## Ga3PAs2 in Pmm2
GFN1-xTB (tight binding) results
volume: 23.5 Å³ per atom

## Sr3As4 in Fdd2
DFT (PBEsol) results
ΔH_f: -0.96 eV per atom

## ZnSn3O4 in P4mm
r²SCAN+rVV10 results
hole effective mass (harmonic mean over directions): 0.812 m₀

## ordered Ga0.5Al1.5O3 in R-3, ε_biax = +2% in the (0001) plane
GLLB-SC results
calculated bandgap: 7.18 eV
lab value: Ga0.5Al1.5O3 (alloy, R-3c): band gap = 7.88 eV (film, XPS energy-loss onset)

## platinum(II) sulfide (PtS) in P4_2/mmc, ε_biax = +0.75% in the (001) plane
GFN1-xTB (tight binding) results
remark: doubtful: it relaxed to a cell whose proportions differ from the given one's by over 8%
softest optical mode frequency at q = 0 (negative if unstable): 76.29 cm^-1

## tungsten mononitride (WN) in C2/m
DFT (PBE) results
volume: 11.9 Å³ per atom
lab value: WN (P-6m2): volume = 10.23 Å³/atom (diffraction)

## indium monotelluride (InTe), freestanding sheet
optB88-vdW results
remark: without LO-TO splitting
top zone-centre optical mode: 194 cm^-1

## GeSiN2O in Cm
hybrid DFT (HSE06) results
calculated smallest direct gap: 4.878 eV

## ScInGa2O6 in R3, -3.6% uniaxial strain along [1-100]
DFT (PBE) results
calculated smallest direct gap: 2.979 eV

## ordered Ge1.5Si1.5N4 in P-6, ε_biax = -2% in the (0001) plane
DFT (PBEsol) results
electron effective mass m*: 0.39 m₀

## 2H-barium cobaltite in P6_3/mmc, ε_biax = +2% in the (0001) plane
PBE+rVV10L results
electronic DOS in a window of about ±0.2 eV centered on the Fermi energy: 0.475 states/eV per atom
spin polarization near the Fermi level: -96.98 %
largest atomic spin magnetic moment: 0.775 μ_B
lab value: unstrained BaCoO3 (hexagonal, chains of face-sharing CoO6 octahedra, P63/mmc): ordered moment = 0.53 μB (for Co, neutron powder diffraction)

## tungsten trioxide (WO3) in Cmcm, +2.4% axial strain in the [001] direction
PBE0@PBE results
calculated bandgap: 3.29 eV
lab value: unstrained WO3 (phase not stated): band gap = 2.7 eV (indirect, approximate)

## ordered Ga0.25Al0.75N in P-43m
DFT (PBEsol) results
static dielectric constant κ: 8.9

## Sn3SSe5 in P3m1
PET-OMat-S+D3(BJ) (machine-learned potential) results
softest optical mode frequency at q = 0 (negative if unstable): 20.36 cm^-1

## InSbSe3 in Immm
MACE-MPA-0 (machine-learned potential) results
softest optical mode frequency at q = 0 (negative if unstable): -85.16 cm^-1

## Eu2Ni12As4P3 in P-6
PBE+U results
net magnetization: 0.00 μB per atom

## WMo2N3 in C2/m
DFT (PBE) results
unit-cell edge length a: 12.47 Å
b-axis length: 2.858 Å
c: 7.574 Å
ρ: 11.41 g/cm^3
average nearest-neighbor distance ⟨d_NN⟩: 2.176 Å
lattice angle β of the conventional cell: 115.8 deg

## Ti2W3 in Fmmm
DFT (r2SCAN) results
ρ: 13.45 g/cm^3
average nearest-neighbor distance ⟨d_NN⟩: 2.727 Å
unit-cell edge length a: 3.173 Å
b-axis length: 4.511 Å
c: 22.34 Å
⟨d⟩ from the Ti site to its 8 NNs: 2.753 Å

## BaPbTi2O6 in Amm2, P = 3 GPa
hybrid DFT (HSE06) results
calculated smallest direct gap: 3.540 eV

## aluminum antimonide (AlSb) in F-43m, ε_biax = +3% in the (001) plane
PBE0@PBE results
calculated smallest direct gap: 2.610 eV
lab value: unstrained AlSb (zincblende, F-43m): smallest direct gap = 2.22 eV (298 K, electroreflectance)

## Fe2CoPd2Ni in Amm2
PET-OMat-S (machine-learned potential) results
B_0: 155 GPa

## Be3ZnO3Se in Pm, -1.5% axial strain in the [100] direction
HSE06@PBE results
calculated bandgap: 1.40 eV

## Sr2ZrTiO6 in I4/m
DFT (PBE) results
ρ: 5.161 g/cm^3
average nearest-neighbor distance ⟨d_NN⟩: 2.125 Å
unit-cell edge length a: 5.688 Å
c: 8.162 Å
shortest interatomic distance involving Ti: 1.982 Å

## rutile niobium dioxide
SevenNet-0 (machine-learned potential) results
C44: 59.55 GPa